- Ga₅Al₅C₆N₂ (P3m1): DFT-PBEsol hole effective mass m_h* harmonically averaged over directions 0.507 m_0
- GeBi₄Te₇ (P-3m1): MACE-MPA-0 (machine-learned potential) (remark: doubtful: it includes the strain energy of another functional's geometry) formation energy per atom -0.25 eV/atom [expt.: formation enthalpy -231.7 kJ/mol (powder, 298 K, EMF of concentration cells)]
- NaCaAsO₄ (Pnma), (001) plane strained biaxially by +3%: DFT-PBE lattice constant a 11.95 Å, unit-cell parameter b 6.929 Å, c 5.191 Å, calculated density 3.120 g/cm3, mean nearest-neighbour distance 1.915 Å, shortest bond length from O to its first coordination sphere 1.703 Å [expt.: NaCaAsO4 (Pnma): a = 11.486, b = 6.662, c = 5.241 Å (173 K, diffraction, on the paper's own axes)]
- LaLuO₃ (lanthanum lutetium oxide) (P3m1), (0001) in-plane biaxial strain of -2.4%, no out-of-plane cell relaxation: DFT-PBE mean nearest-neighbour distance 2.262 Å, maximum distance from Lu to its first-shell neighbors 2.157 Å
- CdMgGa4O8 (F-43m), -2% biaxial strain in the (001) plane: DFT-PBEsol calculated min. direct gap 2.314 eV
- B2 ruthenium monoaluminide, -1.2% strain applied along the [001] axis: SevenNet-l3i5 (machine-learned potential) lowest zone-center optical phonon frequency (negative if imaginary) 237.5 cm^-1
- Pb₆SeS₂Te₃ (P31m): SevenNet-0 (machine-learned potential) cell volume per atom 40.5 Å³/atom
- KFe₂Se₂ (I4/mmm), P = 1.5 GPa: DFT (LDA) (remark: doubtful) calculated energy gap 0.00 eV
- ordered CoGe₀.₅Si₀.₅ (P2₁), (001) plane strained biaxially by +2%: DFT-PBEsol lattice constant a 4.564 Å, unit-cell parameter b 4.566 Å, c 4.413 Å, calculated density 7.894 g/cm3, mean nearest-neighbour distance 2.323 Å, shortest bond length from Si to its first coordination sphere 2.289 Å
- ordered Zr₀.₂Ti₀.₈N (R-3m): DFT (r2SCAN) DOS within ~0.2 eV of E_F 0.385 states/eV per atom
- ZrGe₂O₆ (C222): DFT (LDA) cell volume per atom 19.0 Å³/atom
- Ti₄Pt₃NiGe₄ (R3m): PET-OMat-S (machine-learned potential) bulk elastic modulus 148 GPa
- Ga3ScO6 (R-3), R-3 order with 50% unlike pairs: r2SCAN+D3(BJ) energy relative to the R3 ordering 4.711 meV/atom
- Pd₃Au (I4/mmm): PET-OMat-S (machine-learned potential) formation energy per atom -0.06 eV/atom
- AuMnSb (I-4m2): PET-OMat-S (machine-learned potential) Debye temperature from elastic wave velocities 118.1 K
- NbW₂MoSe₈ (Pmm2), -2% strain applied along the [001] axis: DFT (LDA) (remark: doubtful: the average over energy may be far from the value at the Fermi level itself, and can even change the other way) DOS within ~0.4 eV of E_F 0.276 states/eV per atom